Calculated properties

r²SCAN run on CaFe2O4-type Co₂CaO₄, -1% uniaxial strain along [100] finished: volume per atom = 9.3 Å³ per atom
PBE+D3(BJ) run on WNbSe2Te2 in P3m1 finished: volume per atom = 22.7 Å³ per atom
r²SCAN run on Al₅Cu in P3̄m1 finished: volume per atom = 15.1 Å³ per atom
GGA-PBEsol run on SnO₂ in P6₂22 finished: volume per atom = 22.7 Å³ per atom; vs lab value: SnO2 (P42/mnm): volume 11.91 Å³/atom (diffraction)
PBE+D3(BJ) run on In₂S₃ in R3̄m, +1% uniaxial strain along [1-100] finished: volume per atom = 22.2 Å³ per atom; vs lab value: unstrained In2S3 (R-3c): volume 21.83 Å³/atom (diffraction)
WC run on TaTiPb₂O₆ in P4/mmm finished: volume per atom = 12.8 Å³ per atom
CHGNet 0.3.0 (machine-learned potential) run on TiInF₄ in P4̄3m finished: volume per atom = 26.1 Å³ per atom
GGA-PBE run on Te in Pm-3m finished: volume per atom = 32.7 Å³ per atom; vs lab value: Te (P3121): volume 34.00 Å³/atom (diffraction)
MACE-MPA-0+D3(BJ) (machine-learned potential) run on CdHg2ZnTe4 in Pmm2, +1.2% uniaxial strain along [001] finished: volume per atom = 33.5 Å³ per atom
PET-OMat-S (machine-learned potential) run on Ga₃InN₄ in P3m1 finished: volume per atom = 12.8 Å³ per atom
GFN1-xTB (tight binding) run on InN in F-43m finished: volume per atom = 17.4 Å³ per atom; vs lab value: InN (P63mc): volume 15.39 Å³/atom (diffraction)
GGA-PBE run on SnZrBa₂O₆ in Fm3̄m, +1.5% uniaxial strain along [111] finished: volume per atom = 15.0 Å³ per atom
GGA-PBE run on Al3InO6 in R3 finished: volume per atom = 9.7 Å³ per atom
SevenNet-0 (machine-learned potential) run on GaKO2 in P63/mmc finished: volume per atom = 14.6 Å³ per atom; vs lab value: GaKO2 (Pbca): volume 15.07 Å³/atom (diffraction)
GGA-PBEsol run on BaAu5 in P6/mmm, +1.5% uniaxial strain along [1-100] finished: volume per atom = 21.4 Å³ per atom; vs lab value: unstrained BaAu5 (P6/mmm): volume 21.23 Å³/atom (diffraction)
PBEsol+D3(BJ) run on ZnMgO₂ in P3m1, -1.5% biaxial strain in the (0001) plane finished: volume per atom = 11.5 Å³ per atom
GGA-PBEsol run on La in I4/mmm finished: volume per atom = 33.8 Å³ per atom; vs lab value: La (Fm-3m): volume 37.03 Å³/atom (diffraction)
GGA-PBEsol run on In₅AgS₈ in F4̄3m, +2% biaxial strain in the (001) plane finished: volume per atom = 22.7 Å³ per atom
BLYP run on Nb₂SrC₂ in P2/m, +1% biaxial strain in the (010) plane finished: volume per atom = 18.7 Å³ per atom
GGA-PBEsol run on B11 CuTi, +1% biaxial strain in the (100) plane finished: volume per atom = 14.0 Å³ per atom; vs lab value: unstrained CuTi (P4/nmm): volume 14.22 Å³/atom (diffraction)
GFN1-xTB (tight binding) run on CoNi3Si8 in Pm-3m finished: volume per atom = 14.5 Å³ per atom
GGA-PBE run on GaInSc₂O₆ in R3, +0.5% biaxial strain in the (0001) plane finished: volume per atom = 11.8 Å³ per atom
r²SCAN run on Cd₄Sb₂Se in P6̄m2 finished: volume per atom = 34.0 Å³ per atom
PET-OMAD-S (machine-learned potential) run on hcp Mg in P63/mmc, -1% biaxial strain in the (0001) plane finished: volume per atom = 22.1 Å³ per atom; vs lab value: unstrained Mg (P63/mmc): volume 23.24 Å³/atom (diffraction)
MACE-MPA-0 (machine-learned potential) run on NbPb₂ScO₆ in Amm2, -2% biaxial strain in the (001) plane finished: volume per atom = 14.2 Å³ per atom
GGA-PBE run on In4AlAs5 in I-4 finished: volume per atom = 28.3 Å³ per atom
EAM (force field) run on Pt₆Mo₂W in C2/m finished: volume per atom = 15.6 Å³ per atom
PET-OMat-S (machine-learned potential) run on trigonal Se in P3121 finished: volume per atom = 29.8 Å³ per atom; vs lab value: volume 27.26 Å³/atom (diffraction)
GGA-PBE run on Co3Fe in Pm-3m finished: volume per atom = 11.2 Å³ per atom
r²SCAN run on alpha-FeBiO₃, at 7.5 GPa finished: volume per atom = 11.7 Å³ per atom; vs lab value: FeBiO3 (R3c) at ambient pressure: volume 12.47 Å³/atom (295 K, diffraction)
GGA-PBEsol run on PbSi7C8 in R3m finished: volume per atom = 11.2 Å³ per atom
PET-OMat-S (machine-learned potential) run on Ag2ZnHgAs2S6 in P1 finished: volume per atom = 22.8 Å³ per atom